First-principles data

Q: What does HSEsol give for the (010) face of Al2InAs3 (No. 44) (18.7 Å thick layer)?
A: The calculated smallest direct gap is 1.806 eV.

Task: estimate the PBE+D3(BJ) result for the (110) face of indium(III) phosphide (10.5 Å thick layer).
Answer: calculated smallest direct gap 1.049 eV
In experiments on bulk InP (F-43m), the band gap is 1.35 eV (300 K).

Q: What does PBE0@PBE give for the (10-10) face of barium chloride (No. 189) (13.8 Å thick layer)?
A: The calculated smallest direct gap is 6.849 eV.

Q: What does r²SCAN give for CdPb4STe4 (No. 160)?
A: The calculated smallest direct gap is 0.989 eV.

Q: What does GGA-PBE give for the (110) face of half-Heusler CoZrSb (No. 216) (4.3 Å thick layer)?
A: The calculated smallest direct gap is 0.339 eV.

Q: What does vdW-DF-cx give for the (110) face of ordered Ge0.5Si0.5O2 (No. 20) (15.0 Å thick layer)?
A: The calculated smallest direct gap is 4.362 eV.

Q: What does HSE06@PBE give for the (110) face of BPC2 (No. 17) (5.7 Å thick layer)?
A: The calculated smallest direct gap is 0.545 eV.

Q: What does HSE06@PBE give for a 2D sheet of 4H-tin(IV) sulfide (No. 186) (5L)?
A: The calculated smallest direct gap is 2.280 eV.
In experiments on bulk SnS2 (P-3m1), the smallest direct gap is 2.88 eV (optical measurement).

Task: estimate the HSE result for the (11-20) surface of MgS2 (R-3m) (9.8 Å film).
Answer: calculated smallest direct gap 2.361 eV

Task: estimate the PBE+D3(BJ) result for a 2D sheet of ordered InSe0.5S0.5 (No. 186) (3L).
Answer: calculated smallest direct gap 0.987 eV

Task: estimate the optB88-vdW result for AlGa2As3 (No. 44).
Answer: calculated smallest direct gap 0.774 eV

Task: estimate the GGA-PBE result for CdHfO3 (R3c).
Answer: calculated smallest direct gap 2.581 eV